ordered Mg0.75Zn0.25O in #215 by DFT (PBE) => volume per atom 12.2 Å³/atom
1T-Li2MnO2 by rigid-ion Morse (force field) => volume per atom 9.3 Å³/atom [experimental value: volume 9.38 Å³/atom (diffraction)]
Pd4Ni2SnGe2 in Pm by r2SCAN meta-GGA => volume per atom 14.7 Å³/atom
K2RbBi in Fm-3m by DFT-LDA => volume per atom 37.2 Å³/atom
PdNi2 in #164 by EAM (force field) => volume per atom 12.5 Å³/atom
Te in #221 by DFT (PBEsol) => volume per atom 31.3 Å³/atom [experimental value: Te (P3121): volume 34.00 Å³/atom (diffraction)]
SnGe3Si8 in #5 by PET-OMAD-S (machine-learned potential) => volume per atom 21.6 Å³/atom
HgZnSeTe in #160 by PET-MAD-S 1.6 (machine-learned potential) => volume per atom 29.0 Å³/atom